Mg$_2$KGaS$_4$ (I-42m) by PBE0 -> theoretical smallest direct gap 4.509 eV
Al$_2$O$_3$ (R3m) by PBEsol -> theoretical smallest direct gap 4.058 eV [measured: Al2O3 (α, R-3c): band gap = 8.8 eV (direct)]
SiO$_2$ (P2$_1$), 4 GPa by HISS -> theoretical smallest direct gap 8.807 eV [measured: SiO2 (P42/mnm) at ambient pressure: optical gap = 8.75 eV (single crystal, 290 K, optical absorption threshold)]
Ga2TaAsO8 (Cmmm), -3.6% biaxial strain in the (010) plane, other dimensions held by DSH+SOC -> theoretical smallest direct gap 4.924 eV